Computed values

In2AlN3 (P-3m1), at 8 GPa by DFT (r2SCAN) → electron effective mass 0.18 m_0
HfTi4V2N7 (R3m), -0.75% (0001) biaxial strain by DFT (PBEsol) → average volume per atom 9.3 Å^3/atom
WMoSi4 (P2), under biaxial strain of -2.4% in the (001) plane, other dimensions fixed by DFT (PBEsol) → avg. NN distance r_NN 2.500 Å, shortest Si–neighbor distance in the first coordination shell 2.490 Å, longest Si bond length in the first coordination shell 2.676 Å
Pb2TiSnO6 (I4mm), +1% (001) biaxial strain by DFT (PBE) → average volume per atom 14.9 Å^3/atom
GaAlBP3 (C2221) by MACE-MPA-0 (machine-learned potential) → average volume per atom 17.4 Å^3/atom
SiIrGe (P6_3/mmc) by DFT (PBE) → electronic DOS in a window of about ±0.2 eV centered on the Fermi energy 0.758 states/eV per atom
SnGeTe2 (R-3m), +1% biaxial strain in the (11-20) plane by MACE-MPA-0 (machine-learned potential) → E(ε) − E(0) 1.524 meV atom⁻¹, mean in-plane stress σ_∥ (positive = tensile) 0.813 GPa
In2TeSe (P4/mmm) by DFT (LDA) (remark: without LO-TO splitting) → highest optical phonon frequency at Γ 106 1/cm
Li3Fe3PdO8 (R-3m), -0.8% (0001) biaxial strain by MACE-MPA-0 (machine-learned potential) → E(ε) − E(0) 1.255 meV atom⁻¹, mean in-plane stress σ_∥ (positive = tensile) -2.403 GPa
In8Te4Se3S (P3m1) by r²SCAN+D3(BJ) → enthalpy of formation -0.54 eV/atom
MoGeSi (I4mm), [001] axis strained uniaxially by +0.75% by DFT (PBEsol) → lattice parameter a 3.241 Å, length of lattice vector c 8.073 Å, density 7.702 g/cm^3, avg. NN distance r_NN 2.625 Å, shortest Mo–neighbor distance in the first coordination shell 2.622 Å, longest Mo bond length in the first coordination shell 2.763 Å
HfZr2TiSe8 (I-42m) by DFT (PBEsol) (remark: without LO-TO splitting) → highest optical phonon frequency at Γ 281 1/cm
MgZnO2 (R-3m), -0.5% (0001) biaxial strain by DFT (PBE) (remark: without LO-TO splitting) → highest optical phonon frequency at Γ 534 1/cm
GeHf5N8 (I-4), -1% (001) biaxial strain by DFT (PBE) → average volume per atom 13.1 Å^3/atom
GeHf2N4 (P21/m) by MACE-MPA-0 (machine-learned potential) → enthalpy of formation -1.06 eV/atom
InBAlN3 (P21), -3.6% uniaxial strain along [010], other dimensions held by MACE-MPA-0 (machine-learned potential) → E(ε) − E(0) 12.12 meV atom⁻¹, uniaxial stress σ (positive in tension) -11.22 GPa
alpha-B (R-3m), -2.4% (10-10) biaxial strain by PET-MAD-S 1.6 (machine-learned potential) → average volume per atom 6.8 Å^3/atom; vs measured: unstrained B (R-3m): volume = 7.32 Å³/atom (diffraction)
HfNi2Sb (P63/mmc) by DFT (PBEsol) → enthalpy of formation -0.58 eV/atom
PtNi3Ga4 (R3), +0.5% (0001) biaxial strain by PET-MAD-S 1.6 (machine-learned potential) → average volume per atom 13.1 Å^3/atom
ZnSiN2 (R-3m) by DFT (PBE) → total (electronic + ionic) dielectric constant 53.6
tetragonal BaTiO3 (P4mm), -2% (001) biaxial strain by hybrid DFT (HSE06) → theoretical min. direct gap 3.963 eV; vs measured: unstrained BaTiO3 (tetragonal, P4mm): smallest direct gap = 3.13 eV (single crystal, 298 K, from k^2 extrapolation, optical absorption edge)
CuAlTe2 (P3m1) by PET-OMAD-S (machine-learned potential) (remark: without LO-TO splitting) → highest optical phonon frequency at Γ 362 1/cm
Y6TeO12 (R-3) by DFT (PBE) (remark: doubtful) → theoretical electronic band gap 2.63 eV
SiO2 (P6422), +1.5% uniaxial strain along [1-100] by DFT (r2SCAN) (remark: doubtful) → harmonic average of the effective mass of holes over crystal directions 2.457 m_0
sphalerite-type CdSe, [110] axis strained uniaxially by +0.5% by PBE0 → theoretical electronic band gap 2.03 eV; vs measured: unstrained CdSe (sphalerite, F-43m): band gap = 1.7 eV (300 K, direct)
Ni4MgSi (P-6m2) by SevenNet-l3i5 (machine-learned potential) → c44 19.73 GPa
sphalerite ZnSe by HSE06@PBE → theoretical electronic band gap 2.52 eV; vs measured: band gap = 2.7 eV (zincblende, 298 K)
Cs2AgAsBr6 (P4/mmm) by DFT (PBEsol) → density 4.864 g/cm^3, avg. NN distance r_NN 2.864 Å, lattice parameter a 5.331 Å, length of lattice vector c 11.15 Å, mean distance between the silver site and the 6 closest atoms 2.760 Å
BaSrIn6 (Fm-3m) by DFT (PBE) → average volume per atom 30.2 Å^3/atom
Sc2Ge2Te5 (P-3m1) by PBE+SOC → theoretical electronic band gap 0.49 eV
BiNbSe4, two-dimensional crystal, -0.75% in-plane uniaxial strain perpendicular to the shortest lattice vector by DFT (LDA) → workfunction 5.74 eV
GaTe, two-dimensional crystal by HSE06@PBE → VBM depth below vacuum 5.27 eV